Calculated properties

With GGA-PBEsol, we obtain for a Zn_Ni center in Ni (1 of 27 replaced) a substitution energy of -0.45 eV. As measured, Cs2HgO2 (I4/mmm) has a volume of 27.46 Å³/atom (diffraction). With GGA-PBE, we obtain for Cs₂HgO₂ (space group No. 139) a volume of 29.9 Å³/atom. With r²SCAN, we obtain for a W_Sb center in rosiaite-type PbSb₂O₆ (1 of 12 replaced) a lattice constant a of 5.327 Å, a lattice constant c of 5.381 Å, a mean distance from the doped site to its 6 nearest neighbours of 1.968 Å and a change in volume per atom of -0.170 %. With GGA-PBEsol, we obtain for W substituting for Hf (site 3 of 3) in Hf5C2N3 (space group C2/m) (20% W) a lattice constant a of 10.55 Å, a lattice constant b of 3.193 Å, a lattice constant c of 7.787 Å, a mean distance from the doped site to its 6 nearest neighbours of 2.240 Å and a change in volume per atom of -3.155 %.